With B1WC, we obtain for AlGaBP3 [P3m1] (at 4 GPa) a theoretical lowest direct band-gap energy E_dir of 2.204 eV.
With HSE, we obtain for PtCuPSe2 [Cmc21] (remark: doubtful) a theoretical lowest direct band-gap energy E_dir of 0.977 eV.
Calculations on CuGa3P2Se2 [P-4m2] with HSEsol yield a theoretical lowest direct band-gap energy E_dir of 1.508 eV.
With sX-LDA, we obtain for M'-TaYO4 a theoretical lowest direct band-gap energy E_dir of 5.776 eV. Experimentally, TaYO4 (C2/c) has a band gap of 5.0 eV (transmittance).
Calculations on TiAgNaRb2Se4 [C222] with r2SCAN50 yield a theoretical lowest direct band-gap energy E_dir of 4.864 eV.
With r²SCAN, we obtain for AlSiCN [P3m1] (at 8 GPa) a theoretical lowest direct band-gap energy E_dir of 5.133 eV.
Calculations on Pb2HfTiO6 [Imm2] with HSE yield a theoretical lowest direct band-gap energy E_dir of 3.240 eV.
Calculations on Cs2AuF [R-3m] with WC yield a theoretical lowest direct band-gap energy E_dir of 2.735 eV.